| compound | space group | theory | bulk modulus [GPa] | lab value |
|---|---|---|---|---|
| Ni₂Co₃Si₁₀ | Immm, #71 | SevenNet-l3i5 (machine-learned potential) | 177 | - |
| Nb₄C₃N | Pm3̄m, #221 | DFT-PBEsol | 325 | - |
| Ru₂RbO₆ | Fd3̄m, #227 | PET-OMat-S (machine-learned potential) | 116 | - |
| InAgCa₂ | Amm2, #38 | PET-MAD-S 1.6 (machine-learned potential) | 33 | - |
| Zn₄ZrSrSb₄ | P2/m, #10 | PET-OMat-S (machine-learned potential) | 50 | - |
| MgO | Fm-3m | SevenNet-l3i5 (machine-learned potential) | 134 | bulk modulus 160 GPa (NaCl-type cubic, powder, 300 K, synchrotron XRD in diamond-anvil cell) |
| Bi₂SbTe₃ | P3̄m1, #164 | DFT-PBEsol | 50 | - |
| AlTlPAs | P3m1, #156 | PET-MAD-S 1.6+D3(BJ) (machine-learned potential) | 65 | - |
| SnCdBaH₂ | P3m1, #156 | MACE-MPA-0 (machine-learned potential) | 33 | - |
| GaAl₂LaO₆ | R3, #146 | DFT-PBEsol | 189 | - |
| MgZn3Se2Te2 | Pm | MACE-MPA-0 (machine-learned potential) | 45 | - |
| MnCoFe₂ | R3̄m, #166 | MEAM (force field) | 176 | - |
| B3 beryllium sulfide | - | PET-OMat-S (machine-learned potential) | 93 | bulk modulus 105 GPa |
| MoHfN₂ | P4/mmm, #123 | DFT-r2SCAN | 312 | - |
| Zr4CN3 | Pm-3m | PET-OMat-S (machine-learned potential) | 236 | - |
| indium antimonide (InSb) | - | DFT-PBE | 37 | bulk modulus 46.6 GPa (293 K) |